Calculated properties

Calculations on a (100) slab of ordered PbSe₀.₅Te₀.₅ in Pmn2₁ (d_slab = 11.4 Å) with WC yield an electron affinity (EA) of 4.06 eV.
Calculations on a rhodium dopant on a tin site in SnS₂ in I4₁/amd (1-in-8 replacement) with SOGGA11 yield a computed widest band gap in the vicinity of the Fermi level of 1.534 eV and a computed occupied-unoccupied gap of 0.000 eV. When undoped SnS2 (berndtite, P-3m1) is measured, the band gap is 2.1 eV.
Calculations on a tungsten dopant on a niobium site in VNb₂TaC₄ in P4/mmm (1-in-8 replacement) with DFT-PBEsol yield a substitution energy of 1.32 eV.
With r2SCAN+SOC, we obtain for a (001) slab of IrBiTe in P2₁3 (d_slab = 13.0 Å) an E_vac − E_VBM of 4.58 eV.
Calculations on a molybdenum dopant on a lutetium site in M'-LuTaO₄ in P2/c (1-in-4 replacement) with DFT (r2SCAN) yield a net spin magnetization integrated over the cell of 3 Bohr magnetons and a largest single-site spin moment (m_max) of 2.457 Bohr magnetons.
Calculations on P substituting for S in a sheet of Ta2S (1 in 8) with DFT (r2SCAN) yield a substitution energy of 0.37 eV.
With sX-LDA, we obtain for a neutral missing sulfur atom (site 4 of 6) in MgCd₃S₃Te in Cm (periodic cell with 32 atoms) a computed widest band gap in the vicinity of the Fermi level of 1.274 eV and a computed occupied-unoccupied gap of 1.274 eV.
Calculations on the (11-20) surface of Zr3C in R-3m (6.5 Å film) with DFT-PBEsol yield a surface formation energy of 2.17 J/m².
Calculations on an oxygen dopant on a sulfur site (next to 1 Cd and 3 Mo) in Mo₆CdS₈ in R3̄ (1-in-16 replacement) with r2SCAN+D3(BJ) yield a density of states within about 0.4 eV of the Fermi energy of 0.525 states/eV per atom.
With SevenNet-l3i5 (machine-learned potential), we obtain for GaNbO4 in P2/c an average volume per atom of 11.1 A^3/atom. Experiment gives GaNbO4 (C2) a volume of 12.59 Å³/atom (diffraction).
Calculations on a (112̄0) slab of ordered CdSe₀.₇₅Te₀.₂₅ in R3m (d_slab = 8.7 Å) with DFT (r2SCAN) yield a surface formation energy of 0.30 J/m².
With sX-LDA, we obtain for a tantalum dopant on a niobium site (site 5 of 5) in ordered NbAs₀.₅P₀.₅ in C2 (1-in-16 replacement) (remark: doubtful: the k-points may have missed a band edge, or a crossing of bands) a computed occupied-unoccupied gap of 0.187 eV.
With DFT-PBEsol, we obtain for a neutral Ir vacancy in TiIrO4 in Pmn21 (48-atom cell, from the pure elements) an E_f of 2.54 eV.
Calculations on neutral antisite calcium on the indium sublattice in CaInGe in P6₃/mmc (periodic cell with 36 atoms) with DFT-PBEsol yield a density of states within about 0.4 eV of the Fermi energy of 0.198 states/eV per atom.
With hybrid DFT (HSE06), we obtain for a tungsten dopant on a vanadium site in ScAgV₂O₇ in C2 (1-in-6 replacement) an a of 7.393 Å, a length of lattice vector b of 8.490 Å, a unit-cell parameter c of 5.005 Å, a mean dopant-site bond length (CN = 4) of 1.788 Å and a change in average atomic volume of 0.749 %.
With AM05, we obtain for a neutral magnesium self-interstitial in Mg₂OS in Pmmn (relative to the pure elements, supercell of 32 atoms) (remark: doubtful: it includes the strain energy of another functional's geometry) an E_f of 5.65 eV.
Calculations on In substituting for Si (next to 1 Mo, 5 Pt and 2 Si) in MoPt2Si3 in Pmc21 (1 in 12) with DFT (r2SCAN) yield an a of 3.501 Å, a length of lattice vector b of 9.316 Å, a unit-cell parameter c of 5.538 Å, a mean dopant-site bond length (CN = 8) of 2.727 Å and a change in average atomic volume of 2.292 %.
With PET-MAD-S 1.6 (machine-learned potential), we obtain for InAu₂Sb in R3̄m a formation enthalpy of -0.07 eV atom⁻¹.
Calculations on P substituting for Se (site 2 of 3) in Zn6S2Se3Te in Cm (1 in 9) with DFT (LDA) (remark: doubtful: it includes the strain energy of another functional's geometry) yield a substitution energy of 1.58 eV.
Calculations on a neutral missing oxygen atom in Ca₃RhFeO₆ in R3̄c (relative to the pure elements, supercell of 44 atoms) with hybrid DFT (HSE06) yield an E_f of 3.60 eV.
Calculations on KNa₂Au₃As₂ in R3̄m with DFT-PBEsol yield an average volume per atom of 23.4 A^3/atom.
With DFT-PBEsol, we obtain for NaCl-type MgSe a static relative permittivity of 17.2.
With HLE16, we obtain for an iron dopant on a cadmium site in rock-salt CdS in Fm3̄m (1-in-27 replacement) (remark: doubtful: the moment doesn't fit the electron count, so bands are partly filled on this k-mesh) a net spin magnetization integrated over the cell of 4.369 Bohr magnetons and a largest single-site spin moment (m_max) of 3.548 Bohr magnetons.
With r2SCAN+D3(BJ), we obtain for a freestanding sheet of beta-CuI in P3̄m1 (1-layer-thick film) an effective mass of electrons of 0.38 m0.